Q: What does PBE give for Fe$_{4}$O$_{3}$Br$_{6}$ in R3m, #160?
A: The formation enthalpy is -0.73 eV atom⁻¹.

Task: estimate the r²SCAN result for Sc2Ni2Sn in P4/mbm.
Answer: rigidity modulus 44 GPa and Young's modulus 117 GPa

Q: What does r2SCAN+U give for MnFeO2(OH)2 in Cc?
A: The maximum magnetic moment on an individual atom is 3.92 Bohr magnetons, the J$_{s}$ is 0.00 T and the energy change from FM to the most stable non-FM ordering is -98 meV per magnetic atom.

Q: What does r2SCAN+U give for LiMnGaF$_{7}$ in P$\bar{1}$, #2?
A: The mean atomic volume is 10.9 Å³/atom.

Q: What does r²SCAN give for NdFeN$_{2}$ in P3$_{1}$21, #152?
A: The mass density is 6.64 g/cm3 and the energy relative to the most stable decomposition products is -23 meV atom⁻¹.

Task: estimate the HSE06 result for Li$_{2}$Ge$_{2}$Se$_{5}$ in Cmc2$_{1}$, #36.
Answer: computed smallest valence-to-conduction band separation at the same k-point 2.74 eV

Q: What does r2SCAN+U give for V3F8 in C2/m?
A: The mass density is 3.58 g/cm3 and the energy relative to the most stable decomposition products is 25 meV atom⁻¹.

Q: What does DD-r2SCANH with spin-orbit coupling give for Mg$_{3}$CdS$_{4}$ in Pmn2$_{1}$, #31?
A: The DD-r²SCANH direct–fundamental gap difference E$_{g}$,dir − E$_{g}$ is 0.00 eV.

Q: What does r²SCAN give for MnNi$_{2}$Be$_{2}$ in P4mm, #99?
A: The maximum magnetic moment on an individual atom is 3.60 Bohr magnetons, the J$_{s}$ is 0.00 T and the magnitude of the spin polarization at the Fermi level is 0.0 %.

Q: What does r2SCAN+U+rVV10 give for LiMnRuBr$_{6}$ in P312, #149?
A: The mean atomic volume is 25.5 Å³/atom.

Task: estimate the r²SCAN result for Sr$_{2}$Pd$_{3}$Si$_{5}$ in Ibam, #72.
Answer: formation enthalpy -0.66 eV atom⁻¹

Q: What does r2SCAN+rVV10 give for PtSnBr6 in R3?
A: The formation enthalpy is -0.51 eV atom⁻¹.

Q: What does PBE give for CoBe$_{4}$Al in F$\bar{4}$3m, #216?
A: The magnetic moment is 0.00 μ_B/atom.

Task: estimate the r2SCAN+rVV10 result for Gd$_{2}$SnS$_{5}$ in Pbam, #55.
Answer: mass density 5.88 g/cm3, energy relative to the most stable decomposition products -11 meV atom⁻¹ and crystal binding energy relative to isolated atoms 5.13 eV atom⁻¹
Experiment gives it a density of 5.907 g/cm³ (orthorhombic, from X-ray cell).

Task: estimate the PBE result for ErRh2Si in I4_1/amd (treated as non-magnetic).
Answer: mean atomic volume 17.6 Å³/atom

Task: estimate the r2SCAN+rVV10 result for MnIr2Se4 in Fd-3m.
Answer: maximum magnetic moment on an individual atom 4.16 Bohr magnetons, J$_{s}$ 0.00 T and energy change from FM to the most stable non-FM ordering -59 meV per magnetic atom

Task: estimate the PBE result for Li3Al in P63/mmc.
Answer: mean atomic volume 17.1 Å³/atom

Task: estimate the r²SCAN result for TiNiGa in P$\bar{6}$2m, #189.
Answer: maximum magnetic moment on an individual atom 0.16 Bohr magnetons, J$_{s}$ 0.09 T, magnitude of the spin polarization at the Fermi level 52 % and energy change from FM to the most stable non-FM ordering 2 meV per magnetic atom

Q: What does r2SCAN+rVV10 give for kalininite (ZnCr$_{2}$S$_{4}$)?
A: The mass density is 3.99 g/cm3, the energy relative to the most stable decomposition products is -45 meV atom⁻¹ and the crystal binding energy relative to isolated atoms is 4.15 eV atom⁻¹.
Experimentally, it has a density of 4.04 g/cm³ (kalininite).

Q: What does r2SCAN+U+rVV10 give for Pb$_{8}$FeSi$_{6}$O$_{21}$ in C2/c, #15 (remark: the magnetic order is undecided)?
A: The maximum magnetic moment on an individual atom is 3.51 Bohr magnetons and the J$_{s}$ is 0.08 T.

Q: What does BEEF-vdW give for Be$_{9}$B$_{40}$ in P1, #1 (compare: elements)?
A: The formation energy calculated with the BEEF-vdW functional is -0.047 eV atom⁻¹ and the formation energy uncertainty from the BEEF-vdW ensemble is 0.036 eV atom⁻¹.

Task: estimate the HSE06 result for Ti$_{3}$N$_{3}$IBr$_{2}$ in Pmmn, #59.
Answer: computed band gap 1.38 eV

Task: estimate the r²SCAN result for CuCr$_{5}$S$_{8}$ in I$\bar{4}$m2, #119.
Answer: magnetic moment 1.07 μ_B/atom

Q: What does PBE give for CsWCl$_{6}$ in C2/c, #15?
A: The mean atomic volume is 32.6 Å³/atom.
When CsWCl6 (C2/c) is measured, the volume is 28.68 Å³/atom (diffraction).